Calculated properties

DFT (r2SCAN) predicts that La2SiO4CN2 [P21/c] has an effective longitudinal optical phonon frequency of 51 meV.
r²SCAN+U gives V3GaZn2O8 [R-3] a hull distance of 8 meV per atom and a mass density of 5.39 g/cc.
DFT (r2SCAN) predicts that Nd3WO9B [P63] (temperature: 300 K) has a median MFP of heat-carrying phonons of 33 nm, a median vg of heat-carrying phonons of 2.7 km s⁻¹ and a median lifetime of heat-carrying phonons of 9.8 ps.
DFT (r2SCAN) gives Mg3NF3 [Pm-3m] a highest LO frequency of the IR-active modes of 706 cm-1.
r²SCAN+rVV10 and PBEsol+U predicts that Ga2NiSe4 [P-3m1] has a frequency of the strongest IR mode of 206 cm-1, an intensity of the strongest infrared line of 691 km/mol, a total infrared absorption intensity of 928 km/mol and a highest LO frequency of the IR-active modes of 312 cm-1.
DFT (r2SCAN) predicts that AgIO4 [I41/a] has a frequency of the strongest IR mode of 779 cm-1, an intensity of the strongest infrared line of 722 km/mol, a total infrared absorption intensity of 1728 km/mol and a highest LO frequency of the IR-active modes of 807 cm-1.
DFT (r2SCAN) gives Ba2CaSi4B2O14 [I-42m] a mean onsite force constant of the barium atoms of 91 N/m, a mean onsite force constant of the calcium atoms of 145 N/m, a mean onsite force constant of the silicon atoms of 771 N/m, a mean onsite force constant of the boron atoms of 486 N/m and a mean onsite force constant of the oxygen atoms of 355 N/m.
DFT (r2SCAN) gives CaZnGe2O6 [C2/c] a mean onsite force constant of the calcium atoms of 153 N/m, a mean onsite force constant of the zinc atoms of 196 N/m, a mean onsite force constant of the germanium atoms of 577 N/m and a mean onsite force constant of the oxygen atoms of 263 N/m.
r²SCAN with spin–orbit coupling gives ScSe2 [C2/m] (remark: The undoped crystal's own electrons and holes change the coefficient by 10 μV/K or more up to 10¹⁸ per cm³ at 900 K, and the second set's often at heavier doping and lower temperature too. Those values hang on the gap, and on giving electrons and holes the same relaxation time. r2SCAN usually makes a gap too narrow. HSE06 gives these bands a gap of 1.90 eV) an intrinsic thermopower along the most conductive direction at 900 K of -300 μV K⁻¹, a thermopower S at 900 K (undoped, direction of second-highest electrical conductivity) of -65 μV K⁻¹ and a Seebeck coefficient α without doping (third most conductive axis, T = 900 K) of 26 μV K⁻¹.
DFT (r2SCAN) gives Pt2BaS4 [P21/m] (temperature: 300 K) a v_median of heat carriers along the axis of largest κ of 1.5 km s⁻¹ and a median τph (heat carriers, highest-κ direction) of 9.5 ps.
DFT (r2SCAN) predicts that Ca2SF2 [P-3m1] (remark: without LO-TO splitting) has a top zone-centre optical mode of 331 cm-1.
r²SCAN+rVV10 gives ZnIn2Te2Se2 [P1] a Zn root mean square displacement (1D RMSD) at 298 K of 0.129 Å, an In root mean square displacement (1D RMSD) at 298 K of 0.122 Å, a Te root mean square displacement (1D RMSD) at 298 K of 0.116 Å and a Se root mean square displacement (1D RMSD) at 298 K of 0.117 Å.
HSE06 with spin–orbit coupling predicts that hole transport in orthorhombic Sr2SiO4 has a thermopower S with 1e+18 carriers/cm³ at 900 K of 821 μV K⁻¹, a thermopower S with 1e+19 carriers/cm³ at 900 K of 623 μV K⁻¹, a thermopower S with 1e+20 carriers/cm³ at 900 K of 425 μV K⁻¹ and a thermopower S with 1e+21 carriers/cm³ at 900 K of 230 μV K⁻¹.
hybrid DFT (HSE06) gives Cr3AlMg2S8 [R-3m] a clamped-ion dielectric permittivity ε(∞) of 6.18, an index of refraction of 2.49, a linear birefringence of 0.117, a sub-gap reflectivity R of 0.182 and an electronic polarizability volume of 39.8 Å³ per formula unit.
r²SCAN with spin–orbit coupling gives hole transport in PbMg2 [Fm-3m] (remark: The undoped crystal's own electrons and holes change the coefficient by 10 μV/K or more up to 10²⁰ per cm³ at 300 K, up to 10²⁰ at 600 K and up to 10²⁰ at 900 K, and the second set's often at heavier doping and lower temperature too. Those values, of which some even have their sign reversed, hang on the overlap, and on giving electrons and holes the same relaxation time. r2SCAN can close a real gap. HSE06 gives these bands no gap) a thermopower S with 1e+18 carriers/cm³ at 900 K of -83 μV K⁻¹, a thermopower S with 1e+19 carriers/cm³ at 900 K of -79 μV K⁻¹, a thermopower S with 1e+20 carriers/cm³ at 900 K of -41 μV K⁻¹ and a thermopower S with 1e+21 carriers/cm³ at 900 K of 60 μV K⁻¹.
r²SCAN+rVV10 predicts that 2H-CrSe2 (temperature: 600 K) has a cutoff frequency for 50% of the phonon heat transport in 100 nm grains of 77 cm-1 and a cutoff frequency for 90% of the phonon heat transport in 100 nm grains of 123 cm-1.
r²SCAN with spin–orbit coupling predicts that Bi2Ba5O2 [C2/m] (remark: The undoped crystal's own electrons and holes change the coefficient by 10 μV/K or more up to 10¹⁹ per cm³ at 900 K, and the second set's often at heavier doping and lower temperature too. Those values hang on the gap, and on giving electrons and holes the same relaxation time. r2SCAN usually makes a gap too narrow. HSE06 gives these bands a gap of 1.11 eV) has a σ/τ at zero doping and T = 600 K of 0.00077 ×10¹⁸ per Ω m s and a σ/τ at zero doping and T = 900 K of 0.030 ×10¹⁸ per Ω m s.
HSE06 with spin–orbit coupling gives SnIn2Te [I-42d] a σ/τ at zero doping and T = 300 K of 0.028 ×10¹⁸ per Ω m s, a σ/τ at zero doping and T = 600 K of 0.35 ×10¹⁸ per Ω m s and a σ/τ at zero doping and T = 900 K of 1.0 ×10¹⁸ per Ω m s.
DFT (r2SCAN) predicts that Ti8GeSi7 [P-1] (temperature: 300 K) has a cutoff frequency for 50% of the phonon heat transport in 100 nm grains of 119 cm-1 and a cutoff frequency for 90% of the phonon heat transport in 100 nm grains of 230 cm-1.
r²SCAN+U predicts that CuFeF6 [R-3] (at 600 K) has a cutoff frequency for 50% of the phonon heat transport in 100 nm grains of 93 cm-1 and a cutoff frequency for 90% of the phonon heat transport in 100 nm grains of 324 cm-1.
DFT (r2SCAN) gives AuLaO3 [Pbcm] a clamped-ion dielectric permittivity ε(∞) of 5.26, an ionic permittivity of 8.45, an index of refraction of 2.29, a linear birefringence of 0.449, a sub-gap reflectivity R of 0.154 and an electronic polarizability volume of 10.6 Å³ per formula unit.
DFT (r2SCAN) gives the Ge 3d core level of Ti3Ge [I-4] (reference: germanium, in space group 227) a binding energy relative to the Fermi level of 27.86 eV, a chemical shift of the core level of -1.50 eV, an initial-state term of the binding energy shift ΔEB of -1.26 eV and a screening correction to the initial-state core-level shift of -0.23 eV.
DFT (r2SCAN) gives La5Sb3Br [P63/mcm] a plasma frequency along the a axis of 1.7 eV and a plasma frequency ωp along c of 3.2 eV.
DFT (r2SCAN) gives CuBaSi2P3 [P21/m] (temperature: 300 K) a cutoff frequency for 50% of the phonon heat transport in 100 nm grains of 64 cm-1 and a cutoff frequency for 90% of the phonon heat transport in 100 nm grains of 225 cm-1.
HSE06 with spin–orbit coupling predicts that holes in K2SO3 [P-3m1] (remark: The holes are so heavy that they may hop rather than move in bands, which the calculation assumes) has a thermopower S with 1e+18 carriers/cm³ at 900 K of 849 μV K⁻¹, a thermopower S with 1e+19 carriers/cm³ at 900 K of 651 μV K⁻¹, a thermopower S with 1e+20 carriers/cm³ at 900 K of 452 μV K⁻¹ and a thermopower S with 1e+21 carriers/cm³ at 900 K of 254 μV K⁻¹.
HSE06 with spin–orbit coupling predicts that n-type carriers in NbAlCa2O6 [P21/c] has a thermopower S with 1e+18 carriers/cm³ at room temperature of -595 μV K⁻¹, a thermopower S with 1e+19 carriers/cm³ at room temperature of -400 μV K⁻¹, a thermopower S with 1e+20 carriers/cm³ at room temperature of -225 μV K⁻¹ and a thermopower S with 1e+21 carriers/cm³ at room temperature of -112 μV K⁻¹.
DFT (r2SCAN) gives RhBi2AgO6 [R3] a nonpolar reference energy per atom above the polar state of 59.7 meV per atom.
DFT (r2SCAN) predicts that CrAgTeO6 [Cc] (temperature: 300 K) has a cutoff frequency for 50% of the phonon heat transport in 100 nm grains of 74 cm-1 and a cutoff frequency for 90% of the phonon heat transport in 100 nm grains of 193 cm-1.
DFT (r2SCAN) gives LiEuS2O8 [P-4n2] a volume of 14.8 A^3/atom. As measured, LiEuS2O8 (Pnn2) has a volume of 13.51 Å³/atom (diffraction).
DFT (PBEsol) predicts that MnAl3 [I4/mmm] has a plasma frequency per spin channel of 2.4 eV, a DOS at EF per spin channel of 0.19 per eV per atom, a λe-ph (spin-up and spin-down carriers, each) of 0.32 and a transport EPC parameter in each spin channel of 0.33.
r²SCAN with spin–orbit coupling gives n-type carriers in AlCuLa2S5 [Cmc21] a thermopower S with 1e+18 carriers/cm³ at 900 K of -620 μV K⁻¹, a thermopower S with 1e+19 carriers/cm³ at 900 K of -423 μV K⁻¹, a thermopower S with 1e+20 carriers/cm³ at 900 K of -229 μV K⁻¹ and a thermopower S with 1e+21 carriers/cm³ at 900 K of -68 μV K⁻¹.
r²SCAN with spin–orbit coupling gives Pt3NdB [P4mm] (remark: The undoped crystal's own electrons and holes change the coefficient by 10 μV/K or more up to 10²¹ per cm³ at 300 K, up to 10²¹ at 600 K and up to 10²¹ at 900 K, and the second set's often at heavier doping and lower temperature too. Those values, of which some even have their sign reversed, hang on the overlap, and on giving electrons and holes the same relaxation time. r2SCAN can close a real gap. In the DFT code and without spin-orbit coupling, HSE06 gives these bands no gap) a ni at room temperature of 1.9e+21 cm⁻³, a ni at 600 K of 2e+21 cm⁻³ and a ni at 900 K of 2e+21 cm⁻³.